LDA predicts that an atomically thin sheet of ordered Hf0.5Zr0.5Se1.5Te0.5 (C2/m, monoclinic) (1L) (remark: doubtful: the gap is so narrow that the bands may be crossed or inverted) has a theoretical band gap of 0.03 eV. PBEsol+D3(BJ) gives the (100) facet of IrUSi3 (I4mm, tetragonal) (thickness t = 8.2 Å) a theoretical band gap of 0.00 eV. Experimentally, bulk IrUSi3 (I4mm) has a band gap of 0 eV (a metal, no gap). HSE06 gives HgCdMg4Se6 (P1, triclinic) a theoretical band gap of 2.48 eV. PBEsol gives the (100) facet of Al2NiY (Cmmm, orthorhombic) (thickness t = 8.3 Å) a theoretical band gap of 0.00 eV. TM predicts that Ti2Te3 (C2/m, monoclinic) has a theoretical band gap of 0.00 eV. HSE06 predicts that the (11-20) surface of ZnMoN2 (P63/mmc) (7.2 Å film) has a theoretical band gap of 0.73 eV. r2SCAN gives the (10-11) surface of Ag7In6 (R-3m) (4.8 Å film) a theoretical band gap of 0.00 eV. HSE06 predicts that the (11-20) facet of ordered YCuGe0.5Sn0.5 (P3m1, trigonal) (thickness t = 8.7 Å) has a theoretical band gap of 0.00 eV. r²SCAN+SOC gives the (110) facet of Zn2AuLa3 (P4/mmm, tetragonal) (thickness t = 5.3 Å) a theoretical band gap of 0.00 eV. r²SCAN+SOC gives Ba2Ir3RhGa10 (Cm) a theoretical band gap of 0.00 eV. HSE06 predicts that PdPt5Ge2Si (Amm2, orthorhombic) has a theoretical band gap of 0.00 eV. HISS predicts that the (101) surface of Mg5Pt3 (I4/mcm) (4.7 Å film) has a theoretical band gap of 0.00 eV.